Simulation summary

crystal & symmetry & case & method & remark & E$_{vac}$ − E$_F$ [eV] & observed \\
\hline
Y$_2$SnC & R-3m, no. 166 & (11-20) face, 3.6 Å slab & DFT-PBEsol & - & 2.7 & - \\
Hf$_5$C$_4$N & Immm, no. 71 & (010) face, 9.2 Å slab & r2SCAN+SOC & - & 3.4 & - \\
Au$_2$Cu$_3$Al$_2$ & - & thin (001)-oriented layer, thickness ≈ 13 Å, indices referred to the ordered cell, In substituted for the outermost Al & TASK & - & 4.1 & - \\
Ca2Ni2Ga3 & C2/m & (001) surface, 12.3 Å film & GAM & - & 3.7 & - \\
Ta$_3$TiC$_4$ & I4/mmm, no. 139 & (100) face, 6.6 Å slab & DFT-PBEsol & - & 3.5 & - \\
Sr5Ca & Pmmn & (010) surface, 6.2 Å film & r2SCAN+rVV10 & - & 2.7 & - \\
La$_3$Pd & - & thin (100)-oriented layer, approx. thickness 7 Å, Y instead of the outermost La & DFT (LDA) & - & 3.2 & - \\
RuPtZnAl & F-43m & (110) surface, 8.5 Å film & DFT-PBEsol & - & 4.9 & - \\
PdAuBi$_4$ & P2$_1$/c, no. 14 & (010) face, 3.4 Å slab & r2SCAN+SOC & - & 4.5 & - \\
tetragonal BaCuCrAs2(100) surface & I-4m2, tetragonal & 6.1 Å thin film & DFT-PBEsol & doubtful: the cells may differ in a second way, such as a distortion that only some of them made, so their differences needn't come from the stated change & 3.3 & - \\
AgCu$_2$Sn$_4$ & - & thin (10-11)-oriented layer, thickness ≈ 7 Å, indices referred to the ordered cell, Bi substituted for the outermost Sn & optPBE-vdW & - & 4.3 & - \\
Sc3AgIn2 & P4/mmm & (110) surface, 9.5 Å film & hybrid DFT (HSE06) & - & 3.9 & - \\
BiTeSe$_4$ & P-1, no. 2 & ultrathin sheet, thickness of 2 layers & DFT (LDA) & - & 5.7 & - \\
MgRh$_2$Bi$_4$ & R-3m, no. 166 & (10-11) face, 11.6 Å slab & DFT (r2SCAN) & - & 4.1 & - \\
Mg2TaPt3 & P4/mmm & (110) surface, 8.1 Å film & hybrid DFT (HSE06) & - & 4.4 & - \\
InSn & P-6m2, no. 187 & (11-20) face, 4.9 Å slab & optPBE-vdW & doubtful: the cells may differ in a second way, such as a distortion that only some of them made, so their differences needn't come from the stated change & 4.1 & - \\
ZrTiN$_2$ & P-3m1, no. 164 & (10-10) face, 3.6 Å slab & DFT (r2SCAN) & - & 3.5 & - \\
Ru$_3$B & Cmcm, no. 63 & (110) face, 13.3 Å slab & hybrid DFT (HSE06) & - & 4.3 & - \\
Ni$_6$Cu$_3$Sn$_2$Sb & P-3m1, no. 164 & (10-10) face, 3.6 Å slab & hybrid DFT (HSE06) & - & 4.3 & - \\
Nb$_2$W$_2$Mo & Fmm2, no. 42 & (010) face, 6.8 Å slab & hybrid DFT (HSE06) & - & 4.8 & - \\
anti-CdCl2-type Y$_2$C & - & (11-20) face, 7.1 Å slab & hybrid DFT (HSE06) & - & 2.8 & Y2C (R-3m): work function 2.9 eV (polycrystal, photoelectron spectroscopy) \\
VAl$_{12}$ & Im-3, no. 204 & (001) face, 11.3 Å slab & DFT (LDA) & - & 4.3 & - \\
Ta$_{10}$Nb & C2/m, no. 12 & (001) face, 7.1 Å slab & HSE12s & - & 3.8 & - \\
Ca$_4$RhAg$_3$ & R-3m, no. 166 & (10-10) face, 4.4 Å slab & DFT (r2SCAN) & - & 2.6 & - \\
Ag$_4$TeSe$_5$ & I4/m, no. 87 & (110) face, 18.5 Å slab & rMS-RPBEl & - & 4.7 & - \\
WFe$_5$Al$_4$ & P4/mmm, no. 123 & (101) face, 5.6 Å slab & DFT-PBEsol & - & 4.2 & - \\
La$_3$V$_2$N$_6$ & I4/mmm, no. 139 & (101) face, 3.8 Å slab & DFT (r2SCAN) & - & 2.4 & - \\
NbCo$_2$Cu & Fm-3m, no. 225 & (110) face, 10.2 Å slab & vdW-DF2 & - & 4.5 & - \\
MgScCu2 & P63/mmc & (10-10) surface, 11.4 Å film & MS-B86bl & - & 3.6 & - \\
IrPt$_8$ & I4/mmm, no. 139 & (110) face, 17.6 Å slab & HISS & - & 5.8 & - \\
gamma-FeSi$_2$ & - & (110) face, 9.4 Å slab & DFT-PBEsol & - & 4.9 & FeSi2 (Cmce): work function 4.7 eV (film, ultraviolet photoelectron spectroscopy) \\
SrScPt$_2$Zn & I-4m2, no. 119 & (100) face, 10.4 Å slab & r2SCAN+SOC & - & 3.5 & - \\